We ran HSE (33% exact exchange) with PBEsol spin-orbit shift on 10^18.5 cm⁻³ Li-doped CuI from growth at 291 °C and anion share 1 and found that its acceptor ionization energy is 0.150 eV. We ran r2SCAN+rVV10 on ThP (100) in No. 225 and found that its specific surface energy is 1.14 J m-2. We ran rev-vdW-DF2 on SnPdF8 (31-1) in No. 12 and found that its specific surface energy is 0.23 J m-2. We ran r²SCAN on 2H-PbI2 and found that its ion-clamped dielectric constant (r²SCAN) is 5.72. As measured, it has an electronic permittivity of 6.1 (in the basal plane, infrared reflectivity). When Pd3Zr in No. 221 is calculated with r²SCAN, the total magnetic moment per atom is 0.00 μ_B/atom. We ran HSE on BePtSr in No. 198 and found that its calculated electronic band gap is 0.00 eV. We ran r2SCAN+rVV10 on SrCsH3 in No. 221 and found that its ρ is 3.30 g/cc, its energy above the convex hull of competing phases is 28 meV/atom and its cohesive energy Ec is 2.45 eV/atom. We ran GGA-PBEsol on LaOF in No. 70 and found that its volume per atom is 15.6 Å³ per atom. Measurements on LaOF (R-3m) find a volume of 15.96 Å³/atom (diffraction). We ran r2SCAN+rVV10 on LaPd3S4 in Pm-3n and found that its volume per atom is 19.1 Å³ per atom. We ran r²SCAN on ReNb3 in No. 225 and found that its ρ is 11.41 g/cc, its energy above the convex hull of competing phases is 5 meV/atom, its cohesive energy Ec is 6.94 eV/atom and its Fermi-level density of states is 0.65 per eV per atom. We ran GGA-PBE on Au2Sr (121) in No. 74 and found that its specific surface energy is 0.50 J m-2. When GaLaSr in No. 63 is calculated with r2SCAN+rVV10, the largest atomic magnetic moment is 0.17 μ_B, the saturation magnetization is 0.09 T and the modulus of the electron spin polarization P(EF) is 43 %. When LaAuSn in P63mc is calculated with r²SCAN, the ρ is 9.53 g/cc, the energy above the convex hull of competing phases is -80 meV/atom, the cohesive energy Ec is 4.49 eV/atom and the Fermi-level density of states is 0.11 per eV per atom. We ran r2SCAN+rVV10 on Hf3KSb2 (001) in No. 123 and found that its work function Φ is 1.90 eV. We ran r²SCAN on PbFCl-type LaSF and found that its calculated Eg^dir is 1.87 eV. Experiment gives it an optical gap of 2.8 eV (at an unstated temperature). When InCuMg2 in No. 225 is calculated with r²SCAN, the volume per atom is 18.6 Å³ per atom. When Sn3La4Sb8 in No. 12 is calculated with r2SCAN+rVV10, the ρ is 6.96 g/cc, the energy above the convex hull of competing phases is -19 meV/atom, the cohesive energy Ec is 4.17 eV/atom and the Fermi-level density of states is 0.30 per eV per atom. When Heusler SnTiCo2 is calculated with r²SCAN, the volume per atom is 13.9 Å³ per atom. When SnTiCo2 (Fm-3m) is measured, the volume is 14.02 Å³/atom (diffraction). We ran r²SCAN on Cu9Tl2Se6 in No. 89 and found that its calculated electronic band gap is 0.00 eV. When Sn2PdRuTa2 in No. 115 is calculated with r²SCAN, the volume per atom is 19.7 Å³ per atom. When Ti2ZrBa3O9 in No. 8 is calculated with HSE, the calculated Eg^dir is 3.89 eV. We ran r2SCAN+rVV10 on MgBiAsTe4 in No. 12 and found that its ρ is 6.15 g/cc and its cohesive energy Ec is 2.83 eV/atom. We ran the study of a defect (r2SCAN, against HSE06's band edges, with one trapped carrier's self-interaction removed) on Li on Mg's site in Li2MgO2 in P-3m1 and found that its ΔHf of the defect at EF = E_VBM + Eg/2 in its most favorable growth limit is -0.98 eV. We ran DD-RSH-CAM with spin-orbit coupling on CdLiCsS2 in No. 119 and found that its calculated electronic band gap is 4.14 eV. When Ca2NdNi4 in R-3m is calculated with r²SCAN, the volume per atom is 22.1 Å³ per atom. When YTlO2Br2 in No. 11 is calculated with HSE, the calculated Eg^dir is 2.56 eV. When AcRuSi3 in I4mm is calculated with r²SCAN, the ρ is 7.19 g/cc, the energy above the convex hull of competing phases is 23 meV/atom, the cohesive energy Ec is 5.41 eV/atom and the Fermi-level density of states is 0.38 per eV per atom. We ran GGA-PBE on BaSrPt4 in F-43m and found that its formation energy from the elements is -0.80 eV/atom. We ran r²SCAN on Pb3GeO5 in No. 4 and found that its formation energy from the elements is -1.48 eV/atom. When AgLi3Cl4 in No. 65 is calculated with r²SCAN, the volume per atom is 18.3 Å³ per atom. We ran GGA-PBE on Tl2Pd in No. 140 and found that its total magnetic moment per atom is 0.00 μ_B/atom. We ran r²SCAN on Pt3ScB in No. 35 and found that its ρ is 14.41 g/cc, its energy above the convex hull of competing phases is 13 meV/atom, its cohesive energy Ec is 6.33 eV/atom and its Fermi-level density of states is 0.28 per eV per atom.